formula & symmetry & method & remark & V/N [Å³ per atom] & experimental value \\
\hline
SnAu$_{2}$SbBi$_{2}$ & Cm, no. 8 & PET-OMAD-S (machine-learned potential) & doubtful & 27.0 & - \\
NbPt & P4/nmm, no. 129 & r²SCAN & - & 16.8 & - \\
ytterbium orthovanadate (YbVO$_{4}$) & I4$_{1}$/amd, no. 141 & PBEsol & - & 12.6 & volume = 12.87 Å³/atom (diffraction) \\
MnAl12 & Im-3 & r²SCAN & - & 15.6 & - \\